Task: estimate the DFT-PBEsol result for Au2BaP2 [I4/mmm] (in the BaCu2P2 lattice).
Answer: density of states N(E) averaged over approximately E_F ± 0.2 eV 0.417 states/eV per atom

Task: estimate the DFT-PBEsol result for CuMg2 [Fm-3m].
Answer: density of states N(E) averaged over approximately E_F ± 0.2 eV 0.456 states/eV per atom, average v_F 9.722 10⁵ m/s, isotropic shear modulus μ (Hill approximation) 13.82 GPa, Young's modulus E in the Hill approximation 37.87 GPa, elastic stiffness c11 79.52 GPa and elastic stiffness c12 33.20 GPa

Task: estimate the DFT-PBEsol result for BaFe3O4 [Cmmm].
Answer: density of states N(E) averaged over approximately E_F ± 0.2 eV 0.537 states/eV per atom, DOS spin polarization near E_F -80.64 % and largest local spin magnetic moment μ_spin 2.987 Bohr magnetons

Q: What does r²SCAN+rVV10 give for CaIrPd [Imma]?
A: The density of states N(E) averaged over approximately E_F ± 0.2 eV is 0.508 states/eV per atom.

Task: estimate the DFT (LDA) result for AlPtTa6 [Pm-3] (in the V6PtAl lattice).
Answer: density of states N(E) averaged over approximately E_F ± 0.2 eV 1.103 states/eV per atom

Q: What does HSE12s give for Ta7Co [Im-3m]?
A: The density of states N(E) averaged over approximately E_F ± 0.2 eV is 0.802 states/eV per atom.

Q: What does DFT (LDA) give for AuSn [Cmmm]?
A: The density of states N(E) averaged over approximately E_F ± 0.2 eV is 0.438 states/eV per atom and the average v_F is 11.74 10⁵ m/s.

Q: What does DFT-PBEsol give for HfNbC2 [P4/mmm]?
A: The density of states N(E) averaged over approximately E_F ± 0.2 eV is 0.298 states/eV per atom and the average v_F is 7.102 10⁵ m/s.

Q: What does HSE06+D3(BJ) give for S3V [Cmcm] (remark: not the ground state; doubtful: a missing or small moment may come from starting with too little spin, or none)?
A: The density of states N(E) averaged over approximately E_F ± 0.2 eV is 0.274 states/eV per atom.

Task: estimate the DFT-HSE06 result for InPd3 [Pm-3m].
Answer: density of states N(E) averaged over approximately E_F ± 0.2 eV 0.417 states/eV per atom and average v_F 6.504 10⁵ m/s

Task: estimate the r²SCAN-L result for Ni2In [Cmcm].
Answer: density of states N(E) averaged over approximately E_F ± 0.2 eV 0.716 states/eV per atom

Q: What does DFT-HSE06 give for AgAl2LaPt2 [P-3m1]?
A: The density of states N(E) averaged over approximately E_F ± 0.2 eV is 0.507 states/eV per atom.

Q: What does DFT (LDA) give for Pt2Si2Zr [I4/mmm] (in the ZrNi2Si2 lattice)?
A: The density of states N(E) averaged over approximately E_F ± 0.2 eV is 0.529 states/eV per atom.

Q: What does DFT (LDA) give for AlFeMn [I4mm]?
A: The density of states N(E) averaged over approximately E_F ± 0.2 eV is 1.114 states/eV per atom, the average v_F is 1.425 10⁵ m/s and the largest local spin magnetic moment μ_spin is 0.000 Bohr magnetons.

Q: What does DFT (LDA) give for Nb6MoRu [Pmmm]?
A: The density of states N(E) averaged over approximately E_F ± 0.2 eV is 0.688 states/eV per atom.

Q: What does DFT-r2SCAN give for CaSc2Pt3 [P4/mmm] (+3% uniaxial strain along [001])?
A: The density of states N(E) averaged over approximately E_F ± 0.2 eV is 0.506 states/eV per atom, the elastic strain energy is 4.622 meV atom⁻¹ and the uniaxial stress (tension positive) is 2.994 GPa.

Q: What does DFT (LDA) give for SrCuSb [P4/nmm]?
A: The density of states N(E) averaged over approximately E_F ± 0.2 eV is 0.156 states/eV per atom, the Voigt-Reuss-Hill Poisson ratio ν_VRH is 0.276, the longitudinal sound speed in the polycrystalline material is 3.987 km s⁻¹, the S-wave velocity of the polycrystalline material is 2.220 km s⁻¹ and the elastic-constant Debye temperature T_D is 255.5 K.
In experiments on SrCuSb (P63/mmc), the longitudinal speed of sound is 4.237 km/s (polycrystal, 295 K, ultrasonic pulse), the transverse speed of sound is 2.5 km/s (polycrystal, 295 K, ultrasonic pulse) and the Debye temperature is 279 K (polycrystal, from elastic constants, from room-temperature ultrasonic sound velocities).

Q: What does AM05 give for CaMnPH [P63mc] (on the lattice of CaCdPH)?
A: The density of states N(E) averaged over approximately E_F ± 0.2 eV is 0.422 states/eV per atom, the DOS spin polarization near E_F is -43.22 % and the largest local spin magnetic moment μ_spin is 3.218 Bohr magnetons.

Task: estimate the PBEsol+SOC result for HgAt [Fm-3m].
Answer: density of states N(E) averaged over approximately E_F ± 0.2 eV 0.612 states/eV per atom and average v_F 6.804 10⁵ m/s

Task: estimate the DFT-PBEsol result for LuN2 [Fm-3m].
Answer: density of states N(E) averaged over approximately E_F ± 0.2 eV 1.267 states/eV per atom and average v_F 3.467 10⁵ m/s

Task: estimate the SCAN result for lutetium monotelluride (LuTe) [P-6m2] (in the HfTe lattice).
Answer: density of states N(E) averaged over approximately E_F ± 0.2 eV 0.857 states/eV per atom and average v_F 4.205 10⁵ m/s

Task: estimate the DFT-PBEsol result for CZn4 [Pm-3m].
Answer: density of states N(E) averaged over approximately E_F ± 0.2 eV 0.318 states/eV per atom, isotropic shear modulus μ (Hill approximation) 10.28 GPa, Young's modulus E in the Hill approximation 29.75 GPa, elastic stiffness c11 96.49 GPa, elastic stiffness c12 92.10 GPa and elastic stiffness c44 24.74 GPa

Task: estimate the DFT-PBEsol result for Ag4CuMo3 [P2/m].
Answer: density of states N(E) averaged over approximately E_F ± 0.2 eV 0.786 states/eV per atom

Task: estimate the WC result for PdSn3Sr [I4mm].
Answer: density of states N(E) averaged over approximately E_F ± 0.2 eV 0.353 states/eV per atom

Q: What does DFT-r2SCAN give for O4RuW [Cmmm]?
A: The density of states N(E) averaged over approximately E_F ± 0.2 eV is 0.406 states/eV per atom.

Task: estimate the TASK result for SO2 [P42/mnm].
Answer: density of states N(E) averaged over approximately E_F ± 0.2 eV 0.098 states/eV per atom

Q: What does DFT-HSE06 give for Ir3Se2Te4 [C2/m]?
A: The density of states N(E) averaged over approximately E_F ± 0.2 eV is 0.146 states/eV per atom.

Q: What does BEEF-vdW give for AlNNb2 [P63/mmc]?
A: The density of states N(E) averaged over approximately E_F ± 0.2 eV is 0.283 states/eV per atom.

Q: What does DFT-PBEsol give for Nb2CrMn [Fm-3m]?
A: The density of states N(E) averaged over approximately E_F ± 0.2 eV is 0.795 states/eV per atom, the average v_F is 4.008 10⁵ m/s, the isotropic shear modulus μ (Hill approximation) is 85.56 GPa, the Young's modulus E in the Hill approximation is 228.4 GPa, the elastic stiffness c11 is 419.7 GPa and the elastic stiffness c12 is 135.5 GPa.

Q: What does optB88-vdW+U+SOC give for Co2ErZr [Fm-3m]?
A: The density of states N(E) averaged over approximately E_F ± 0.2 eV is 0.764 states/eV per atom, the largest local spin magnetic moment μ_spin is 2.801 Bohr magnetons and the max. abs. orbital moment on a single atom is 2.514 Bohr magnetons.

Task: estimate the DFT-HSE06 result for GaLaMg [P63/mmc].
Answer: density of states N(E) averaged over approximately E_F ± 0.2 eV 0.378 states/eV per atom

Task: estimate the DFT-r2SCAN result for BiCaNPb2 [P4/mmm].
Answer: density of states N(E) averaged over approximately E_F ± 0.2 eV 0.353 states/eV per atom